DFT results

r²SCAN+D3(BJ) predicts that Ba2HfOS3 in Immm has a mean atomic volume of 23.9 Å3/atom.

r2SCAN predicts that Sc6BiSe3 in P21/m has a mean atomic volume of 22.7 Å3/atom.

r²SCAN+SOC predicts that CN₃Ta₄ in P6̄m2, No. 187 has a mean atomic volume of 10.9 Å3/atom.

r²SCAN+D3(BJ) predicts that In₄Sc₄Y₅ in I4/m, No. 87 has a mean atomic volume of 26.9 Å3/atom.

PBEsol+D3 gives Cd₂P₄PbSn in I4̄, No. 82 a mean atomic volume of 25.0 Å3/atom.

PBEsol predicts that Ba2AuSe in Pmmn has a mean atomic volume of 35.1 Å3/atom.

PBEsol predicts that CGeHf₆Si₂Ta₂ in C2, No. 5 has a mean atomic volume of 16.7 Å3/atom.

r2SCAN predicts that rhombohedral lanthanum manganese oxide has a mean atomic volume of 12.0 Å3/atom. Experimentally, it has a volume of 11.80 Å³/atom (diffraction).

MACE-MPA-0 (machine-learned potential) predicts that AgCu₉ in Pmmm, No. 47 has a mean atomic volume of 12.7 Å3/atom.

SCAN predicts that RbNaCd2Bi2 in P4mm has a mean atomic volume of 33.8 Å3/atom.

PET-OMat-S (machine-learned potential) gives Cl₆InMgV in P312, No. 149 a mean atomic volume of 27.8 Å3/atom.

PET-OMat-S+D3(BJ) (machine-learned potential) gives ordered Mg₀.₅Zn₀.₂₅Cd₀.₂₅Te in I4̄, No. 82 a mean atomic volume of 32.2 Å3/atom.

PET-OMAD-S (machine-learned potential) gives Cu2C2N2SeS in Cm a mean atomic volume of 17.8 Å3/atom.

PBEsol gives AlSiO3 in P-31m a mean atomic volume of 10.8 Å3/atom.

r2SCAN gives Ba₂GePd in R3m, No. 160 a mean atomic volume of 39.7 Å3/atom.

PBEsol predicts that EuHfS₃ in Pnma, No. 62 has a mean atomic volume of 21.6 Å3/atom.